Computed values

compound & space group & case & experiment & method & remark & result \\
\hline
LaY2ScO6 & P3m1 & - & - & MACE-MPA-0 (machine-learned potential) & without LO-TO splitting & top zone-centre optical mode 594 1/cm \\
Sc3InAl4N8 & R-3m & constrained to the Sc3GaAl4N8 lattice & - & revTPSS & - & calculated band gap E_g 1.38 eV \\
Heusler Ni2MnSn & Fm-3m & (111) in-plane biaxial strain of -2.25% & - & GGA-PBEsol & - & N(E) within ~0.2 eV of E_F 0.646 states/eV per atom; avg. Fermi velocity v_F 4.389 10⁵ m/s; spin polarization around the Fermi energy -28.78 %; maximum site-projected spin moment 3.412 μB; strain energy per atom 13.77 meV/atom; mean in-plane stress σ_∥ (positive = tensile) -7.351 GPa \\
W3VS2Se6 & Pm & - & - & PBE+D3(BJ) & - & average distance from the V site to its 6 nearest neighbors 2.444 angstrom \\
SnWS5 & I4mm & - & - & PET-OMAD-S (machine-learned potential) & without LO-TO splitting & top zone-centre optical mode 524 1/cm \\
Al2AsP & P3m1 & - & - & HSEsol & - & calculated band gap E_g 2.35 eV \\
cubic Laves phase CaAl2 & - & - & - & LDA (VWN) & - & N(E) within ~0.2 eV of E_F 0.465 states/eV per atom \\
wurtzite indium nitride & P63mc & - & - & optB88-vdW & - & lowest zone-center optical phonon frequency (negative if imaginary) 82.06 1/cm \\
Pt4S3Se5 & P3m1 & - & - & GGA-PBEsol & - & N(E) within ~0.4 eV of E_F 0.227 states/eV per atom \\
Li3Ag2F5 & Immm & (001) in-plane biaxial strain of +1.6% & - & PET-MAD-S 1.6 (machine-learned potential) & - & volume 10.8 Å³ per atom \\
scheelite-type hafnium germanate & - & - & - & TPSS & doubtful: it includes the strain energy of another functional's geometry & enthalpy of formation -2.64 eV/atom \\
Cu2PbGeSe4 & I-4 & (001) in-plane biaxial strain of -4.5%, no out-of-plane cell relaxation & - & PET-OMAD-S (machine-learned potential) & - & strain energy per atom 39.81 meV/atom; mean in-plane stress σ_∥ (positive = tensile) -6.369 GPa \\
IrCo2NiAl4 & Pmmm & (001) in-plane biaxial strain of -2.25%, no out-of-plane cell relaxation & - & GGA-PBEsol & - & net spin moment 0.01 μB per atom \\
clinopyroxene calcium magnesium metasilicate & - & uniaxial [010] strain of +1.5% & unstrained CaMgSi2O6 (C2/c): volume 10.96 Å³/atom (297 K, diffraction) & GGA-PBE & - & volume 11.5 Å³ per atom \\
Sc2InN3 & C2/m & (001) in-plane biaxial strain of -0.8% & - & PET-OMAD-S (machine-learned potential) & - & volume 11.5 Å³ per atom \\
Zr2CoAuSn2 & R3m & - & - & GGA-PBEsol & - & enthalpy of formation -0.66 eV/atom \\
Li2AgF3 & P63/mcm & - & - & WC & - & lowest zone-center optical phonon frequency (negative if imaginary) 59.47 1/cm \\
Mn2NiCuSb2 & R3m & +1.6% axial strain along [0001] at fixed cross-section & - & GGA-PBE & - & calculated band gap E_g 0.00 eV \\
NbWMo2Se8 & P-6m2 & - & - & DFT-LDA & - & N(E) within ~0.4 eV of E_F 0.233 states/eV per atom \\
MgZnHgTe3 & Imm2 & +2% biaxial strain in the (001) plane, other dimensions held & - & r2SCAN meta-GGA & - & directionally averaged hole effective mass (harmonic mean) 0.238 mₑ; strain energy per atom 7.094 meV/atom; mean in-plane stress σ_∥ (positive = tensile) 1.677 GPa \\
K2ZrWO6 & P4/mmm & (100) in-plane biaxial strain of -0.8% & - & GGA-PBE & - & N(E) within ~0.2 eV of E_F 0.101 states/eV per atom; strain energy per atom 1.993 meV/atom; mean in-plane stress σ_∥ (positive = tensile) -3.010 GPa \\
MoPtNiAl3 & Amm2 & - & - & GGA-PBEsol & - & N(E) within ~0.2 eV of E_F 0.677 states/eV per atom \\
FeNiSi2O6 & C2/c & - & - & PBE+U & - & volume 10.8 Å³ per atom \\
SiGe & Ama2 & uniaxial [100] strain of -1.6% & - & GGA-PBEsol & - & lowest zone-center optical phonon frequency (negative if imaginary) 62.59 1/cm \\